Simulation summary

| crystal | space group | system | method | remark | result | experimental value |
|---|---|---|---|---|---|---|
| rubidium tin sulfide Rb4SnS4 | P-43m, #215 | - | PET-MAD-S 1.6 (machine-learned potential) | - | bulk modulus K 17 GPa | - |
| ordered Ga0.2Sc0.8N | R3m, #160 | - | GGA-PBE | - | volume per atom 14.0 Å³/atom | - |
| B11 ZrAg | - | biaxially strained by -1.5% in the (100) plane | GGA-PBEsol | - | computed bandgap energy 0.00 eV | - |
| molybdenum aluminum germanide Mo6AlGe | Pm-3, #200 | - | PET-MAD-S 1.6 (machine-learned potential) | - | formation enthalpy -0.21 eV atom⁻¹ | - |
| ZrHg3 | Pm-3m | - | WC | - | volume per atom 21.0 Å³/atom | volume 20.79 Å³/atom (diffraction) |
| titanium bismuth aluminum oxide Ti2BiAlO6 | P4/mmm, #123 | under an applied pressure of 2.5 GPa | r²SCAN | - | cell parameter a 3.890 angstrom; c lattice constant 7.771 angstrom; mass density 6.040 g cm⁻³; average nearest-neighbor distance 2.092 angstrom; smallest first-neighbour distance of titanium 1.914 angstrom; longest Ti–X distance (X = first-shell neighbor) 1.971 angstrom | - |
| low cristobalite (silica) | - | under uniaxial strain of +2.4% in the [100] direction, other dimensions fixed | PET-MAD-S 1.6+D3(BJ) (machine-learned potential) | - | E_strain 1.543 meV/atom; uniaxial normal stress (compression negative) 1.461 GPa | - |
| Ba-Mn-Au compound BaMnAu2 | P4/mmm, #123 | biaxially strained by +0.5% in the (110) plane | GGA-PBEsol | - | ε_zz (z normal to the (110) plane) -0.409 % | - |
| MgHg3Ge2Se8 | C2 | - | r²SCAN | - | electron band mass 0.11 mₑ | - |
| potassium manganese antimonide KMnSb | P4/nmm, #129 | - | HSE | - | computed bandgap energy 1.82 eV | - |
| zinc-blende SiGe | F-43m | +3.6% shear strain between [110] and [001] | GFN1-xTB (tight binding) | - | E_strain 4.617 meV/atom; shear stress σ_s 1.746 GPa | - |
| strontium tin titanium selenide SrSnTi2Se6 | P4/mmm, #123 | - | MACE-MPA-0 (machine-learned potential) | without LO-TO splitting | highest-frequency Γ mode without LO–TO splitting 219 cm-1 | - |
| barium zirconium titanium oxide Ba2ZrTiO6 | Fm-3m, #225 | biaxially strained by +1.5% in the (001) plane | GW (G0W0@PBE) | - | computed bandgap energy 3.65 eV | unstrained Ba2ZrTiO6 (alloy, Pm-3m): band gap 3.3 eV (diffuse reflectance) |
| Zn3As2O8 | C2/c, #15 | - | vdW-DF2 | - | electron band mass 0.34 mₑ | - |
| CdIn2GeO6 | P-6m2 | on the lattice of CuIn2GeO6 | LDA | - | computed bandgap energy 0.00 eV | - |
| zirconia (ZrO2) | Pca21, #29 | biaxially strained by -1% in the (001) plane | r²SCAN | - | longest O–X distance (X = first-shell neighbor) 2.248 angstrom; ε_zz (z normal to the (001) plane) 0.664 % | - |
| NaGaSeTe | P63mc, #186 | - | r²SCAN+D3(BJ) | - | volume per atom 28.2 Å³/atom | - |
| Sc-Mn-Al compound Sc4Mn7Al | P-3m1, #164 | under uniaxial strain of -3% in the [11-20] direction | PET-OMAD-S (machine-learned potential) | - | volume per atom 13.7 Å³/atom | - |
| Y3C2Br | P-3m1, #164 | biaxially strained by +0.75% in the (0001) plane | LDA | - | E_strain 1.455 meV/atom; average in-plane stress (tensile positive) 1.708 GPa | - |
| La-Ni-Ga compound LaNi4Ga | P-6m2, #187 | - | r²SCAN | - | volume per atom 14.7 Å³/atom | - |
| Pt-Mn compound PtMn | P4/mmm, #123 | - | GGA-PBEsol | not the ground state | mean density of states in a window of roughly ±0.2 eV centred on E_F 0.618 states/eV per atom; mean Fermi speed 4.816 10⁵ m/s; electron spin polarization in an energy window around E_F -5.99 %; largest on-site spin moment 3.625 μB | ordered moment 4.3 μB (powder, for Mn, 295 K, neutron diffraction) |
| ordered W0.5Mo0.5O3 | Amm2, #38 | - | GGA-PBE | - | volume per atom 14.5 Å³/atom | - |
| Ni-Cu compound NiCu5 | P4/mmm, #123 | - | GGA-PBEsol | - | formation enthalpy 0.01 eV atom⁻¹ | - |
| magnesium cadmium zinc oxide MgCdZn2O4 | Pm, #6 | - | HSE06@PBE | - | computed min. direct gap 2.404 eV | - |